IBr3 [P-1, no. 2], at 1 GPa by DFT-LDA → volume 29.4 Å³ per atom
Nb4AlSiN2 [P-6m2, no. 187] by GGA-PBEsol → elastic stiffness c33 341.8 GPa, elastic stiffness c44 151.5 GPa, νH 0.306, longitudinal wave speed cL in a polycrystal 6.982 km s⁻¹, polycrystalline transverse sound velocity 3.691 km s⁻¹, ΘD (elastic) 516.0 K
CuAl5 [C2/m] by optPBE-vdW → N(E) within ~0.4 eV of EF 0.393 states/eV per atom
Co2Ni2GeTi [P4mm] by r2SCAN meta-GGA (remark: doubtful: it relaxed to a cell whose proportions differ from the given one's by over 8%) → formation energy -0.01 eV/atom
Ta2Nb3C2N3 [P-6m2], on the lattice of Ta2Mo3C2N3 by PBEsol+SOC → N(E) within ~0.2 eV of EF 0.399 states/eV per atom
KCaI2Br [P1, no. 1] by GGA-PBEsol (remark: without LO-TO splitting) → highest phonon wavenumber at q = 0 (without LO–TO splitting) 203 cm⁻¹
cadmium(II) bromide [P3m1, no. 156] by r²SCAN+D3(BJ)-ATM → calculated band gap 3.50 eV [experimental value: CdBr2 (R-3m): band gap 4.5 eV]
Mg2Zn2SO3 [Cm, no. 8] by HSE06 hybrid DFT (remark: doubtful: it includes the strain energy of another functional's geometry) → E_mix (ref. MgZnS2 and MgZnO2, both Cm) 51.66 meV/atom
InAl3N3Sb [Pm, no. 6] by HSE06 hybrid DFT → N(E) within ~0.2 eV of EF 0.116 states/eV per atom
Sc6AlN7 (scandium aluminum nitride) [R-3, no. 148] by evGW0@r²SCAN → calculated Eg^dir 2.431 eV
Pd-Au-In compound PdAu2In [I-4m2, no. 119] by r2SCAN meta-GGA → formation energy -0.30 eV/atom
h-boron nitride by r²SCAN+rVV10 → volume 8.8 Å³ per atom [experimental value: volume 9.04 Å³/atom (diffraction)]
B2NP [P-4m2], +2.4% biaxial strain in the (110) plane by DFT-LDA → ΔE vs. the undeformed cell 16.24 meV/atom, average in-plane stress (tensile positive) 12.56 GPa
Ca2In2Se5 (calcium indium selenide) [P-3m1, no. 164] by HSE06+D3 → calculated Eg^dir 1.034 eV
fluorite-type nickel disilicide, +3% uniaxial strain along [110], other dimensions held by vdW-DF2 → N(E) within ~0.2 eV of EF 0.343 states/eV per atom, average electron speed at the Fermi level 7.168 10⁵ m/s, ΔE vs. the undeformed cell 6.361 meV/atom, σ_uniaxial (tensile > 0) 4.504 GPa
K3NaC4N4 [Pm] by GGA-PBEsol → formation energy -0.14 eV/atom
K2NaYI6 (potassium sodium yttrium iodide) [R3, no. 146] by r²SCAN+SOC (remark: doubtful) → average electron effective mass 2.93 m_0
TiCuPtAl [F-43m] by HSE06 hybrid DFT → K0 178 GPa
Pd-Cu compound PdCu3 [Pmm2, no. 25] by GGA-PBEsol → formation energy -0.05 eV/atom
KInO2 [P63/mmc], -1% biaxial strain in the (11-20) plane by r2SCAN meta-GGA → ε(0) 9.3
Ba3Sr3P3ICl2 [Cm, no. 8] by GGA-PBEsol → volume 33.1 Å³ per atom
PbGe2F6 [C2/m, no. 12] by LAK → harmonic average of the effective mass of holes over crystal directions 1.437 m_0
HfSe2Cl2 [P-1] by r²SCAN+D3(BJ) → calculated Eg^dir 1.787 eV
Mg3CdO4 (magnesium cadmium oxide) [P-6m2, no. 187] by AM05 (remark: without LO-TO splitting) → highest phonon wavenumber at q = 0 (without LO–TO splitting) 587 cm⁻¹
Cd7ZnSe8 (cadmium zinc selenide) [P3m1, no. 156] by LDA+U → calculated band gap 0.39 eV
LaRu2SiAs [I4mm, no. 107], +0.5% biaxial strain in the (001) plane by HISS → calculated band gap 0.00 eV
In3GaAlP5 [Cm] by PET-OMat-S (machine-learned potential) → G_Hill 36.43 GPa, modulus of elasticity (Hill average) 92.33 GPa, maximum zone-centre phonon frequency ω_max of the modelled cell 409.4 cm⁻¹, E_mix (ref. Ga4AlP5 and In4AlP5, both Imm2) 5.426 meV/atom, νH 0.267, empirical Vickers hardness estimate 5.501 GPa
rhombohedral gadolinium oxyfluoride by r2SCAN meta-GGA → highest spin magnetic moment among all atomic sites 6.925 Bohr magnetons
InAl4Sb3As2 [I-4m2] by GGA-PBEsol → harmonic average of the effective mass of holes over crystal directions 0.157 m_0, G_Hill 30.10 GPa, modulus of elasticity (Hill average) 76.82 GPa, elastic stiffness c11 103.7 GPa, elastic stiffness c12 24.98 GPa
Au8SF6 [R-3, no. 148] by HSE06 hybrid DFT → calculated band gap 1.23 eV
CdI2-type hafnium diselenide, +5.4% shear strain between [1-100] and [11-20] by vdW-DF3-opt1 → ΔE vs. the undeformed cell 10.82 meV/atom, shearing stress 2.598 GPa
CaCdCu4O6 (calcium cadmium copper oxide) [Pmm2, no. 25] by r2SCAN meta-GGA → formation energy -1.19 eV/atom